Computed values

YInSc2N4 (space group P2/m) by PET-OMAD-S (machine-learned potential) (remark: without LO-TO splitting) => maximum zone-center phonon frequency (no LO-TO splitting) 614 cm^-1
3R-TaS2, +2% (0001) biaxial strain, out-of-plane dimension fixed by rev-vdW-DF2 (remark: without LO-TO splitting) => maximum zone-center phonon frequency (no LO-TO splitting) 394 cm^-1 [experiment: unstrained TaS2 (2H, P63/mmc): highest zone-centre phonon 404 cm⁻¹ (single crystal, 300 K, Raman spectroscopy)]
Mo2C (space group P-3m1) by HSE06 (remark: without LO-TO splitting) => maximum zone-center phonon frequency (no LO-TO splitting) 631 cm^-1
AlGa5As4N2 (space group P3m1) by PBEsol (remark: without LO-TO splitting) => maximum zone-center phonon frequency (no LO-TO splitting) 663 cm^-1
NbGaBa2O6 (space group Fm-3m) by r²SCAN+D3(BJ) (remark: without LO-TO splitting) => maximum zone-center phonon frequency (no LO-TO splitting) 779 cm^-1
cubic ZnO2, +0.5% biaxial strain parallel to (110) by PBEsol (remark: without LO-TO splitting) => maximum zone-center phonon frequency (no LO-TO splitting) 866 cm^-1
L21 AlCu2Ti, +1% biaxial strain parallel to (110) by EAM (force field) (remark: without LO-TO splitting) => maximum zone-center phonon frequency (no LO-TO splitting) 243 cm^-1
BaS (space group P63/mmc) by r2SCAN (remark: without LO-TO splitting) => maximum zone-center phonon frequency (no LO-TO splitting) 254 cm^-1 [experiment: BaS (Fm-3m): highest zone-centre phonon 150 cm⁻¹ (infrared reflection TO mode)]
AgCuAu6Sc4 (space group I4mm) by PBEsol (remark: without LO-TO splitting) => maximum zone-center phonon frequency (no LO-TO splitting) 247 cm^-1
InAu4La (space group F-43m) by HSE06 (remark: without LO-TO splitting) => maximum zone-center phonon frequency (no LO-TO splitting) 188 cm^-1
orthorhombic PtSi by HISS (remark: without LO-TO splitting) => maximum zone-center phonon frequency (no LO-TO splitting) 426 cm^-1
PtLaAs (space group I41md) by HSE03 (remark: without LO-TO splitting) => maximum zone-center phonon frequency (no LO-TO splitting) 233 cm^-1
Ga2MgGeN4 (space group I-4) by PET-MAD-S 1.6 (machine-learned potential) (remark: without LO-TO splitting) => maximum zone-center phonon frequency (no LO-TO splitting) 711 cm^-1
MgAl2HfO6 (space group R3) by PBEsol (remark: without LO-TO splitting) => maximum zone-center phonon frequency (no LO-TO splitting) 699 cm^-1
hexagonal TiZnO3, -1.2% biaxial strain parallel to (0001) by SG4 (remark: without LO-TO splitting) => maximum zone-center phonon frequency (no LO-TO splitting) 703 cm^-1
MoP2 (space group C2/m) by PBEsol (remark: without LO-TO splitting) => maximum zone-center phonon frequency (no LO-TO splitting) 478 cm^-1
LaCaCsCl6 (space group P312) by PET-MAD-S 1.6 (machine-learned potential) (remark: without LO-TO splitting) => maximum zone-center phonon frequency (no LO-TO splitting) 251 cm^-1
CuAu3Cl4 (space group I-42m), constrained to the Ag3CuCl4 lattice by r2SCAN (remark: without LO-TO splitting) => maximum zone-center phonon frequency (no LO-TO splitting) 229 cm^-1
SbSCl (space group P3m1) by HSE06+D3(BJ) (remark: without LO-TO splitting) => maximum zone-center phonon frequency (no LO-TO splitting) 305 cm^-1
PdNiMnO6 (space group P312) by r²SCAN+rVV10 (remark: without LO-TO splitting) => maximum zone-center phonon frequency (no LO-TO splitting) 623 cm^-1
CuScBaSe3 (space group Cmcm) by PBEsol (remark: without LO-TO splitting) => maximum zone-center phonon frequency (no LO-TO splitting) 249 cm^-1
MgGa2SnN4 (space group I-42m) by PET-OMAD-S+D3(BJ) (machine-learned potential) (remark: without LO-TO splitting) => maximum zone-center phonon frequency (no LO-TO splitting) 657 cm^-1
In2Ba (space group Imma), +0.75% biaxial strain parallel to (001) by HSE06 (remark: without LO-TO splitting) => maximum zone-center phonon frequency (no LO-TO splitting) 139 cm^-1
BiMgRb (space group P4/nmm), -1.5% biaxial strain parallel to (110) by LDA (remark: without LO-TO splitting) => maximum zone-center phonon frequency (no LO-TO splitting) 251 cm^-1
Ga4PAsSb2 (space group Pmm2) by SevenNet-0+D3(BJ) (machine-learned potential) (remark: without LO-TO splitting) => maximum zone-center phonon frequency (no LO-TO splitting) 315 cm^-1
Zn7Zr (space group Fm-3m) by HSEsol (remark: without LO-TO splitting) => maximum zone-center phonon frequency (no LO-TO splitting) 241 cm^-1
Cu3Ba2S5 (space group Cmmm) by MACE-MPA-0 (machine-learned potential) (remark: without LO-TO splitting) => maximum zone-center phonon frequency (no LO-TO splitting) 338 cm^-1
SnInZr4N2 (space group P-6m2) by PET-OMat-S (machine-learned potential) (remark: without LO-TO splitting) => maximum zone-center phonon frequency (no LO-TO splitting) 484 cm^-1
CaCdCu4O6 (space group Pmm2) by PBEsol (remark: without LO-TO splitting) => maximum zone-center phonon frequency (no LO-TO splitting) 612 cm^-1
AuPtScMg (space group F-43m), constrained to the MgScPtCu lattice by optPBE-vdW (remark: without LO-TO splitting) => maximum zone-center phonon frequency (no LO-TO splitting) 287 cm^-1
Hf2TiSe4S2 (space group C2/m) by rVV10 (remark: doubtful: differences from other cells or methods may come from unequal k-meshes, smearings or other settings; without LO-TO splitting) => maximum zone-center phonon frequency (no LO-TO splitting) 302 cm^-1
2Ha-TaSe2, applied [1-100]–[0001] shear of +2.25% by HSE06+D3(BJ) (remark: without LO-TO splitting) => maximum zone-center phonon frequency (no LO-TO splitting) 285 cm^-1